When MoCaB4 (P6/mmm) is calculated with PBEsol, the near-Fermi-level density of states (DOS, window half-width ≈ 0.2 eV) is 0.211 states/eV per atom, the polycrystalline shear modulus in the Voigt-Reuss-Hill approximation is 195.7 GPa, the Hill Young's modulus EH is 444.6 GPa, the stiffness matrix element C11 is 525.0 GPa, the stiffness matrix element C12 is 51.97 GPa and the stiffness matrix element C13 is 81.15 GPa.
When Co4S3OCl4 (P3m1) (with the lattice vectors of Ir4S3OCl4) is calculated with rVV10, the maximum spin magnetic moment on a single atom is 0.172 μ_B.
We ran MACE-MPA-0 (machine-learned potential) on CrCu3Te3Se (R3m) and found that its polycrystalline transverse sound velocity is 1.576 km s⁻¹ and its Debye temperature from elastic wave velocities is 176.2 K.
We ran PET-OMat-S+D3(BJ) (machine-learned potential) on BaCsSb (P4/nmm) and found that its volume is 52.8 Å3/atom.
When Si6CSn2Ge3 (C2) (+1.6% biaxial strain in the (001) plane) is calculated with SCAN (remark: doubtful: the gap is so narrow that the bands may be crossed or inverted), the calculated energy band gap is 0.06 eV.
When hexagonal SnPt is calculated with LDA, the near-Fermi-level density of states (DOS, window half-width ≈ 0.2 eV) is 0.379 states/eV per atom and the average Fermi velocity is 9.486 10⁵ m/s.
We ran HSE06 on RbKH2I4 (I222) (remark: doubtful) and found that its directional harmonic mean hole mass ⟨1/mh*⟩⁻¹ is 0.845 mₑ.
We ran MACE-MPA-0 (machine-learned potential) on CuRuZrSc (P4mm) and found that its lowest zone-center optical phonon frequency (negative if imaginary) is 99.89 cm⁻¹.
When AuCaSrP (F-43m) is calculated with LDA, the directional harmonic mean hole mass ⟨1/mh*⟩⁻¹ is 0.117 mₑ.
We ran rSCAN on GaP (P6_3/mmc) and found that its volume is 16.9 Å3/atom. In the lab, GaP (F-43m) shows a volume of 20.24 Å³/atom (diffraction).
When CdBe3Se2Te2 (R3m) is calculated with HSE06, the formation energy is -0.62 eV atom⁻¹.
We ran HSE06 on Al2AuAgLa8 (I4/mmm) (remark: doubtful: the cells may differ in a second way, such as a distortion that only some of them made, so their differences needn't come from the stated change) and found that its max. Γ phonon freq. (computed cell) is 224.6 cm⁻¹.
When Na2TeCl2Br4 (I4/m) is calculated with LDA, the calculated direct gap Eg,dir is 2.473 eV.
We ran LDA on zinc-blende SiGe (under uniaxial strain of +1.2% in the [001] direction) and found that its strain energy per atom is 1.066 meV per atom and its uniaxial normal stress (compression negative) is 1.384 GPa.
When In6N2P2SbAs (P1) is calculated with PBEsol, the lowest zone-center optical phonon frequency (negative if imaginary) is 45.69 cm⁻¹.
When Ga2Ni2La (I4/mmm) is calculated with HSE06, the lowest zone-center optical phonon frequency (negative if imaginary) is 46.13 cm⁻¹.